Calculated properties

Ni-Zn-Al compound Ni<sub>5</sub>ZnAl<sub>2</sub> (No. 65) / HSE06 / mean density of states in a window of roughly ±0.2 eV centred on E<sub>F</sub>: 0.186 states/eV per atom
ordered MgSe<sub>0.5</sub>S<sub>0.5</sub> (No. 129), superlattice period 4 + 4 / PBEsol / average volume per atom: 18.8 Å³ per atom
cadmium selenogallate (No. 111), in the ZnGa<sub>2</sub>Se<sub>4</sub> lattice / HSE06 / average nearest-neighbor distance: 2.437 Å / avg. NN distance at the Cd site (4 neighbors): 2.578 Å
Pd<sub>2</sub>Co<sub>2</sub>Sr<sub>3</sub>BaN<sub>2</sub> (No. 69) / PBEsol / mean density of states in a window of roughly ±0.2 eV centred on E<sub>F</sub>: 0.430 states/eV per atom
TiMo<sub>2</sub>VSi<sub>4</sub> (titanium molybdenum vanadium silicide) (No. 25) / AM05 (remark: doubtful: it includes the strain energy of another functional's geometry) / formation energy per atom: -0.43 eV per atom
boron nitride (No. 42), applied [001]–[010] shear of +1.8% / GFN1-xTB (tight binding) / lowest zone-center optical phonon frequency (negative if imaginary): 635.9 cm^-1
CdHgBe<sub>2</sub>Te<sub>4</sub> (cadmium mercury beryllium telluride) (No. 156) / PBEsol / formation energy per atom: -0.21 eV per atom
MgCdSn<sub>2</sub>As<sub>4</sub> (magnesium cadmium tin arsenide) (No. 82) / PBEsol / formation energy per atom: -0.18 eV per atom
TlLiCu<sub>2</sub>Br<sub>4</sub> (thallium lithium copper bromide) (No. 23) / vdW-DF-C09 (remark: without LO-TO splitting) / highest phonon wavenumber at q = 0 (without LO–TO splitting): 310 cm^-1
InAu<sub>2</sub>Sb (indium gold antimonide) (No. 6), +0.75% [010] uniaxial strain / HSE06 (remark: doubtful: it relaxed to a cell whose proportions differ from the given one's by over 8%) / lowest zone-center optical phonon frequency (negative if imaginary): 40.90 cm^-1
Zn<sub>6</sub>SeTe<sub>5</sub> (No. 146) / DD-PBE0 / calculated VBM–CBM gap: 1.89 eV
Cd<sub>2</sub>Pb<sub>2</sub>ZnSe<sub>5</sub> (cadmium lead zinc selenide) (No. 160) / r2SCAN / mass density: 5.899 g/cm3 / average nearest-neighbor distance: 2.670 Å / unit-cell parameter a: 4.259 Å / c-axis lattice parameter: 59.11 Å / avg. NN distance at the Pb site (4 neighbors): 2.951 Å
Ti-Cu-Hg compound Ti<sub>2</sub>CuHg (No. 123) / PBEsol / average volume per atom: 15.7 Å³ per atom
TaMo<sub>4</sub>VC<sub>3</sub> (tantalum molybdenum vanadium carbide) (No. 156) / PET-OMat-S (machine-learned potential) / Hill-averaged shear modulus G<sub>H</sub>: 123.6 GPa / VRH Young's modulus: 317.1 GPa / elastic constant C<sub>11</sub>: 444.8 GPa / elastic constant C<sub>12</sub>: 127.2 GPa / elastic constant C<sub>13</sub>: 157.8 GPa / elastic constant C<sub>33</sub>: 414.5 GPa
Cu2CdSnS2Se2 (Fmm2) / HSE06 / calculated VBM–CBM gap: 0.88 eV
Ta-Nb-Pt compound Ta<sub>2</sub>Nb<sub>2</sub>Pt (No. 8), +3.6% [010] uniaxial strain / SevenNet-l3i5 (machine-learned potential) / lowest zone-center optical phonon frequency (negative if imaginary): 85.16 cm^-1
Mn<sub>2</sub>La<sub>2</sub>O<sub>3</sub>S<sub>2</sub> (No. 139) / TASK (remark: doubtful) / hole effective mass m<sub>h</sub>* harmonically averaged over directions: 2.087 m_e
Hf-Ta-Nb-Al compound Hf<sub>6</sub>TaNbAl<sub>4</sub> (No. 12) / PET-OMAD-S (machine-learned potential) / bulk modulus K: 119 GPa
Pt<sub>3</sub>Si<sub>2</sub> (platinum silicide) (No. 164) / MS-PBEl / formation energy per atom: -0.51 eV per atom
In<sub>2</sub>Ag<sub>2</sub>SeS<sub>3</sub> (No. 5) / HSE06 / lowest zone-center optical phonon frequency (negative if imaginary): 34.86 cm^-1
Ba4Li3AgSb4 (Imm2) / PET-OMat-S+D3(BJ) (machine-learned potential) / formation energy per atom: -0.90 eV per atom
Nb-Mo compound Nb<sub>3</sub>Mo<sub>5</sub> (No. 99) / HSEsol+SOC / calculated VBM–CBM gap: 0.00 eV
indium thiobromide (No. 31) / BEEF-vdW / formation energy per atom: -0.79 eV per atom
Pt-Ni-Ag-Al compound PtNiAgAl<sub>3</sub> (No. 99) / PBEsol+DMFT / largest local d moment surviving at long times in the paramagnet: 0.034 μ_B / highest instantaneous on-site magnetic moment of the d electrons: 0.916 μ_B / quasiparticle mass renormalization: 1.043
Zr<sub>3</sub>CdC (zirconium cadmium carbide) (No. 221) / r2SCAN / mean density of states in a window of roughly ±0.2 eV centred on E<sub>F</sub>: 0.504 states/eV per atom / intraband plasma frequency ω<sub>p</sub> (isotropic average): 3.724 eV / product of resistivity and electron mean free path, averaged over directions: 16.24 10⁻¹⁶ Ω m²
NbV2C2 (R-3m) / OFR2 / formation energy per atom: -0.61 eV per atom
Zn<sub>2</sub>Mg<sub>2</sub>SSe<sub>3</sub> (No. 156) / r2SCAN / formation energy per atom: -1.16 eV per atom
erbium dialuminide (No. 191) / PBEsol+SOC / largest atomic spin magnetic moment: 2.353 μ_B / highest atom-resolved orbital moment m<sub>L</sub> in absolute value: 3.297 μ_B; vs experimental value: ErAl2 (Fd-3m): ordered moment 8.3 μB (for Er, neutron powder diffraction)
MgVGe (P4/nmm), at 4 GPa / r2SCAN+SOC / mean density of states in a window of roughly ±0.2 eV centred on E<sub>F</sub>: 0.505 states/eV per atom
Sc-Pt-Zn compound ScPt<sub>2</sub>Zn (No. 139), -1.5% [100] uniaxial strain / PBEsol / lowest zone-center optical phonon frequency (negative if imaginary): 103.8 cm^-1
RbLiS (P-6m2) / PET-OMat-S+D3(BJ) (machine-learned potential) / orientation-averaged phonon thermal conductivity at room temperature: 3.350 W/m-K / phonon thermal conductivity κ<sub>ph</sub> in the plane normal to c at room temperature: 3.817 W/m-K / lattice thermal conductivity parallel to c (300 K): 2.417 W/m-K / isotropic average of the lattice thermal conductivity tensor at room temperature in the absence of isotopic disorder: 3.434 W/m-K
VInSbF6 (P3), +1% biaxial strain in the (0001) plane / HSE12s / calculated VBM–CBM gap: 3.02 eV